[PBEsol] alpha-gallium, -3% biaxial strain in the (001) plane: volume = 18.7 Å³ per atom; vs expt.: unstrained Ga (Cmce): volume 19.47 Å³/atom (diffraction)
[PBE] CoGaSm in #62: volume = 21.4 Å³ per atom; vs expt.: volume 18.65 Å³/atom (diffraction)
[rigid-ion Morse (force field)] MgO6Zn5 in #146, +2% biaxial strain in the (0001) plane: volume = 11.8 Å³ per atom
[GFN1-xTB (tight binding)] CN3Ti4 in #166: volume = 9.4 Å³ per atom
[non-SCC DFTB (tight binding)] silica (SiO2) in #15: volume = 13.9 Å³ per atom; vs expt.: volume 17.22 Å³/atom (diffraction)
[PBEsol] CoHf4Ir3Sb4 in #215, -1.5% uniaxial strain along [111]: volume = 19.7 Å³ per atom
[PBEsol] Zr3Si3N8 in C2, at 8 GPa: volume = 11.2 Å³ per atom
[MACE-MPA-0 (machine-learned potential)] gallium antimonide (GaSb) in #166: volume = 30.1 Å³ per atom
[PBEsol] lithium carbonate (Li2CO3) in #12: volume = 8.9 Å³ per atom; vs expt.: Li2CO3 (C2/c): volume 9.74 Å³/atom (diffraction)
[PBE+D3(BJ)] Mo2S8WZr in #25, -1% uniaxial strain along [100]: volume = 18.1 Å³ per atom
[PBE] AgSe2Tl in #156: volume = 30.7 Å³ per atom; vs expt.: AgSe2Tl (P-31m): volume 28.01 Å³/atom (diffraction)
[PBE] N6Nb3Ta2Zr in #12, at 8 GPa: volume = 10.7 Å³ per atom
[PBEsol] SnO2 in Pccn: volume = 18.1 Å³ per atom; vs expt.: SnO2 (P42/mnm): volume 11.92 Å³/atom (diffraction)
[LDA] germanium telluride (GeTe) in #72: volume = 34.0 Å³ per atom; vs expt.: GeTe (Fm-3m): volume 26.81 Å³/atom (diffraction)
[rev-vdW-DF2] ScBN2 in Pmm2: volume = 10.2 Å³ per atom
[vdW-DF2] AgCl2Na in #156: volume = 23.9 Å³ per atom
[r2SCAN] B2NP in #115, -1.6% biaxial strain in the (001) plane: volume = 8.5 Å³ per atom
[PBE] AsO7SbSi in #173: volume = 14.4 Å³ per atom
[rVV10] O12Re3W in #25: volume = 12.6 Å³ per atom
[MACE-MPA-0 (machine-learned potential)] γ-tellurium dioxide, +0.75% biaxial strain in the (001) plane: volume = 17.1 Å³ per atom; vs expt.: unstrained TeO2 (P212121): volume 15.23 Å³/atom (diffraction)
[MACE-MPA-0 (machine-learned potential)] Ag2AuSb in #187: volume = 20.5 Å³ per atom
[PBE] MoNbO4 in #31: volume = 11.6 Å³ per atom
[PET-OMAD-S (machine-learned potential)] Zn2STe in R3m: volume = 23.5 Å³ per atom
[PBEsol] TaW2CN2 in Amm2: volume = 10.4 Å³ per atom